Calculated properties

compound & symmetry & case & method & result & measured \\
\hline
monoclinic ordered Mg$_{0.5}$Hg$_{0.5}$O$_5$ & C2/m & - & PBEsol & volume 11 Å^3/atom & - \\
gray selenium (Se) & - & +6.75% shear strain between [1-100] and [0001] & HSE06 & calculated minimum vertical band gap 0.982 eV & unstrained Se (P3221): smallest direct gap = 1.95 eV (at an unstated temperature) \\